First-principles data

- rock-salt LaAs [No. 225]: r2SCAN+rVV10 Wulff-averaged surface energy 0.77 J/m^2, surface area fraction of the dominant form on the equilibrium crystal shape 100 %, Wulff shape flatness 1, elongation of the Wulff shape 1, sphericity of the Wulff shape 0.81, energy of formation of a 5 nm nanocrystal -1.622 eV atom⁻¹
- ferrielectric InCuP2S6: DFT (r2SCAN) shear modulus of elasticity 16 GPa, Young's modulus 40 GPa
- (1 1 0) ordered Mg0.5Hg0.5Te surface [No. 122]: r2SCAN+rVV10 ionisation energy 5.61 eV
- Sn2O3 [P21/c]: DFT (r2SCAN) average volume per atom 15.4 Å³ per atom
- cubic TiBaO3 [No. 221]: hybrid DFT (HSE06) theoretical smallest valence-to-conduction band separation at the same k-point 3.31 eV [measured: band gap = 3.41 eV (thermal gap from high-temperature equilibrium conductivity (above 600 C), conductivity minimum vs PO2)]
- La8RuV7O32 [P1], (011) surface: DFT (r2SCAN) surface energy γ 0.58 J/m^2
- PS [No. 60]: r2SCAN+D4 D_calc 2.41 g/cc, decomposition energy ΔE_d (compound minus competing phases) 68 meV/atom [measured: PS (α, C2/c): density = 2.22 g/cm³ (290 K, monoclinic)]
- Al3Pd4La2 [No. 64]: DFT (r2SCAN) shear modulus of elasticity 31 GPa, Young's modulus 84 GPa
- CuCo6Ti5 [No. 71]: DFT (r2SCAN) average volume per atom 12.8 Å³ per atom
- Ni5B2 [C2/c], (31-1) surface, no spin: RPBE surface energy γ 2.16 J/m^2
- GaInZn2O5 [No. 160]: DFT (r2SCAN) shear modulus of elasticity 56 GPa, Young's modulus 151 GPa
- Ga2Sr3O6 [No. 139]: r2SCAN+rVV10 energy separation to the next conduction band at the CBM 1.72 eV, minimum energy spacing between the highest and second-highest valence bands near the band edge 0.08 eV, smallest principal effective mass of holes 0.82 m_e, energy separation between the VBM and the opposite-spin valence band edge 0.00 eV, VB1–VB2 splitting at the VBM 0.12 eV
- Ir3Cu3S8 [No. 166]: DFT (r2SCAN) D_calc 7.16 g/cc, decomposition energy ΔE_d (compound minus competing phases) 44 meV/atom, cohesive energy of the solid 4.47 eV atom⁻¹, electronic DOS g(E_F) 0.62 per eV per atom
- Cd3Cu2P10 [No. 160]: DFT (r2SCAN) shear modulus of elasticity 47 GPa, Young's modulus 115 GPa
- ErNi4In [F-43m], interstitial Be: DFT (r2SCAN) (remark: 4f moments left out) binding energy of an extra beryllium atom to the host lattice -2.00 eV, volume change on inserting one Be atom 13.5 Å^3, change in total cell magnetisation on addition of one beryllium atom 0.00 μB
- Zr2CAs [No. 194]: DFT (r2SCAN) average volume per atom 16.5 Å³ per atom
- NaCaPd2Si [C2]: DFT-LDA shear modulus of elasticity 30 GPa, Young's modulus 78 GPa
- (1 1 2) BiAl2P surface [No. 122]: DFT (r2SCAN) surface energy γ 0.79 J/m^2
- PtZnNd2O6 [No. 14]: hybrid DFT (HSE06) (remark: 4f levels left out) theoretical smallest valence-to-conduction band separation at the same k-point 3.39 eV
- RuNi3V4Zr4 [No. 6]: DFT (r2SCAN) (remark: the magnetic order is undecided) magnetization M 0.22 μB per atom
- (1 1 1) ZnNiSb surface [No. 216]: RPBE E_ad of H using RPBE -0.17 eV, CH3 adsorption energy using the revised PBE functional of Hammer, Hansen and Nørskov 0.68 eV, ΔE_H* − ΔE_CH3* from RPBE -0.85 eV
- Ag2MgSiS4 [Pc], (010) surface: r2SCAN+rVV10 surface energy γ 0.48 J/m^2
- Co12Zr2P7 [No. 174]: DFT (r2SCAN) largest atom-resolved magnetic moment 1.26 μB, μ_0M 0.36 T, absolute value of the spin polarization at E_F 31 %, min(E_non-FM) − E_FM 29 meV per magnetic atom
- ZnHg2Se3 [No. 9], Fe at an interstitial site: the study of a defect (r2SCAN+rVV10, against HSE06's band edges) defect formation energy for a midgap Fermi level, minimized over the allowed atomic chemical potentials 0.62 eV, ΔE_f of the interstitial (E_F at mid-gap, μ of the pure element) 0.36 eV
- ScAsS [No. 62], neutral Sc-site vacancy, scandium chemical potential at its upper limit: DFT (r2SCAN) ΔE_f 6.46 eV
- TaZn2N3 [No. 36]: r2SCANh theoretical VBM–CBM gap 3.43 eV [measured: TaZn2N3 (alloy, P63mc): band gap = 2.4 eV (film, UV-Vis absorption)]
- CaSn4Te5 [I4/m]: DFT (r2SCAN) average volume per atom 32.6 Å³ per atom
- SnCu2Se2S [No. 36]: hybrid DFT (HSE06) theoretical smallest valence-to-conduction band separation at the same k-point 0.43 eV, theoretical SOC-corrected band gap 0.42 eV
- Mo3Y2Si4 [No. 14]: DFT (r2SCAN) D_calc 6.36 g/cc, decomposition energy ΔE_d (compound minus competing phases) 6 meV/atom, cohesive energy of the solid 5.55 eV atom⁻¹, electronic DOS g(E_F) 0.32 per eV per atom
- BaNa5I7 [No. 63]: r2SCAN+rVV10 magnetization M 0.00 μB per atom
- Ba2SiS4 [P21/m]: DFT (r2SCAN) average volume per atom 27.3 Å³ per atom
- Os3Hf3GeAs2 [No. 189]: DFT (r2SCAN) magnetization M 0.00 μB per atom